Calculated properties

| compound | symmetry | theory | remark | result | observed |
|---|---|---|---|---|---|
| LiRbGeF6 | P312, no. 149 | PET-MAD-S 1.6 (machine-learned potential) | - | elastic constant C44 15.81 GPa; Poisson's ratio (Hill average) 0.292; longitudinal speed of sound in a polycrystal 3.912 km/s; transverse speed of sound in a polycrystal 2.121 km/s; elastic Debye temperature 283.4 K | - |
| CdFrCl3 | P63/mmc, no. 194 | PET-MAD-S 1.6 (machine-learned potential) | - | elastic constant C44 4.26 GPa; Poisson's ratio (Hill average) 0.310 | - |
| K2CdO2 | I4/mmm | PET-OMat-S (machine-learned potential) | - | elastic constant C44 10.51 GPa; Poisson's ratio (Hill average) 0.274; longitudinal speed of sound in a polycrystal 3.728 km/s; transverse speed of sound in a polycrystal 2.080 km/s; elastic Debye temperature 244.2 K | - |
| BaSr3Hf4O12 | P4/mmm | MACE-MPA-0 (machine-learned potential) | - | elastic constant C44 84.70 GPa; Poisson's ratio (Hill average) 0.249; longitudinal speed of sound in a polycrystal 6.234 km/s; transverse speed of sound in a polycrystal 3.606 km/s; elastic Debye temperature 490.3 K | - |
| WSn3S2Se3 | P3m1, no. 156 | rVV10 | - | elastic constant C44 8.82 GPa; Poisson's ratio (Hill average) 0.300 | - |
| ScCsSe2 | P-3m1, no. 164 | PET-OMAD-S (machine-learned potential) | - | elastic constant C44 21.68 GPa; Poisson's ratio (Hill average) 0.263; longitudinal speed of sound in a polycrystal 3.791 km/s; transverse speed of sound in a polycrystal 2.151 km/s; elastic Debye temperature 233.7 K | - |
| NaGaGe | P63/mmc | SevenNet-0+D3(BJ) (machine-learned potential) | doubtful: it relaxed to a cell whose proportions differ from the given one's by over 8% | elastic constant C44 11.72 GPa; Poisson's ratio (Hill average) 0.330; longitudinal speed of sound in a polycrystal 3.538 km/s; transverse speed of sound in a polycrystal 1.784 km/s; elastic Debye temperature 212.6 K | - |
| InGa3Al3Sb7 | R3m | PBEsol | - | elastic constant C44 24.83 GPa; Poisson's ratio (Hill average) 0.270; Vickers hardness (empirical estimate) 4.157 GPa; longitudinal speed of sound in a polycrystal 4.169 km/s; transverse speed of sound in a polycrystal 2.341 km/s; elastic Debye temperature 250.5 K | - |
| Cd2Ba2O2SeTe | P3m1, no. 156 | SevenNet-0 (machine-learned potential) | - | elastic constant C44 16.75 GPa; Poisson's ratio (Hill average) 0.341; longitudinal speed of sound in a polycrystal 3.534 km/s; transverse speed of sound in a polycrystal 1.737 km/s; elastic Debye temperature 191.6 K | - |
| Al5P2As2Bi | R3m, no. 160 | PET-OMat-S (machine-learned potential) | - | elastic constant C44 32.42 GPa; Poisson's ratio (Hill average) 0.270; longitudinal speed of sound in a polycrystal 5.326 km/s; transverse speed of sound in a polycrystal 2.988 km/s; elastic Debye temperature 343.1 K | - |
| Zn4SSe2Te | P-4m2, no. 115 | Stillinger-Weber (force field) | - | elastic constant C44 40.03 GPa; Poisson's ratio (Hill average) 0.320; longitudinal speed of sound in a polycrystal 5.058 km/s; transverse speed of sound in a polycrystal 2.604 km/s; elastic Debye temperature 302.5 K | - |
| IrMoZrHf | F-43m, no. 216 | HSE06 | - | elastic constant C44 74.69 GPa; Poisson's ratio (Hill average) 0.296; longitudinal speed of sound in a polycrystal 4.957 km/s; transverse speed of sound in a polycrystal 2.670 km/s; elastic Debye temperature 341.5 K | - |
| cinnabar-type mercury(II) telluride | - | PET-OMAD-S (machine-learned potential) | - | elastic constant C44 16.40 GPa; Poisson's ratio (Hill average) 0.319; longitudinal speed of sound in a polycrystal 2.327 km/s; transverse speed of sound in a polycrystal 1.199 km/s; elastic Debye temperature 128.8 K | HgTe (F-43m): Poisson's ratio = 0.35 (290 K, Hill average from single-crystal stiffnesses), longitudinal speed of sound = 2.76 km/s (298 K), Debye temperature = 141.5 K |
| PdPtZr2Si2 | P-6m2, no. 187 | PET-OMAD-S (machine-learned potential) | - | elastic constant C44 68.69 GPa; Poisson's ratio (Hill average) 0.344; longitudinal speed of sound in a polycrystal 4.885 km/s; transverse speed of sound in a polycrystal 2.381 km/s; elastic Debye temperature 311.2 K | - |
| MoAgPt | I4mm | PET-OMAD-S (machine-learned potential) | - | elastic constant C44 97.01 GPa; Poisson's ratio (Hill average) 0.313; longitudinal speed of sound in a polycrystal 4.671 km/s; transverse speed of sound in a polycrystal 2.437 km/s; elastic Debye temperature 325.8 K | - |
| RuY2Ca | P4/mmm, no. 123 | PET-OMat-S (machine-learned potential) | - | elastic constant C44 17.26 GPa; Poisson's ratio (Hill average) 0.280; longitudinal speed of sound in a polycrystal 3.892 km/s; transverse speed of sound in a polycrystal 2.152 km/s; elastic Debye temperature 234.1 K | - |
| barium aluminum sulfide | I422, no. 97 | PET-OMAD-S (machine-learned potential) | - | elastic constant C44 19.23 GPa; Poisson's ratio (Hill average) 0.255; longitudinal speed of sound in a polycrystal 4.409 km/s; transverse speed of sound in a polycrystal 2.528 km/s; elastic Debye temperature 286.5 K | - |
| TaIrSn | F-43m | HSE06 | - | elastic constant C44 96.04 GPa; Poisson's ratio (Hill average) 0.308; longitudinal speed of sound in a polycrystal 4.830 km/s; transverse speed of sound in a polycrystal 2.542 km/s; elastic Debye temperature 313.8 K | - |
| Zr4SeS | P-6m2, no. 187 | PBEsol | - | elastic constant C44 77.91 GPa; Drude plasma energy (mean over directions) 2.389 eV; Drude plasma energy (in the basal plane) 2.480 eV; Drude plasma energy (along c) 2.195 eV; resistivity times mean free path, ρλ (mean over directions) 26.32 10⁻¹⁶ Ω m²; resistivity times mean free path, ρλ (in the basal plane) 24.36 10⁻¹⁶ Ω m² | - |
| BaMoPO6 | P312 | SevenNet-l3i5 (machine-learned potential) | not the ground state | elastic constant C44 34.16 GPa; Poisson's ratio (Hill average) 0.349; longitudinal speed of sound in a polycrystal 5.785 km/s; transverse speed of sound in a polycrystal 2.786 km/s; elastic Debye temperature 385.3 K | - |
| CuMo2C | P63/mmc, no. 194 | SevenNet-l3i5 (machine-learned potential) | - | elastic constant C44 74.05 GPa; Poisson's ratio (Hill average) 0.364; longitudinal speed of sound in a polycrystal 5.671 km/s; transverse speed of sound in a polycrystal 2.626 km/s; elastic Debye temperature 372.3 K | - |
| cubic perovskite yttrium monoaluminate | - | PBEsol | - | elastic constant C44 152.7 GPa; Poisson's ratio (Hill average) 0.220; longitudinal speed of sound in a polycrystal 8.645 km/s; transverse speed of sound in a polycrystal 5.179 km/s; elastic Debye temperature 793.7 K | YAlO3 (Pnma): longitudinal speed of sound = 8.127 km/s (isotropic value from measured K); YAlO3 (perovskite structure, Pnma): transverse speed of sound = 4.57 km/s (polycrystal) |
| Zn3HgSTe3 | R3m, no. 160 | PBEsol | - | elastic constant C44 18.41 GPa; Poisson's ratio (Hill average) 0.325; longitudinal speed of sound in a polycrystal 3.533 km/s; transverse speed of sound in a polycrystal 1.798 km/s; elastic Debye temperature 199.5 K | - |
| PdIr3Y4 | P4/mmm, no. 123 | PET-OMat-S (machine-learned potential) | - | elastic constant C44 45.98 GPa; Poisson's ratio (Hill average) 0.389; longitudinal speed of sound in a polycrystal 3.782 km/s; transverse speed of sound in a polycrystal 1.610 km/s; elastic Debye temperature 197.9 K | - |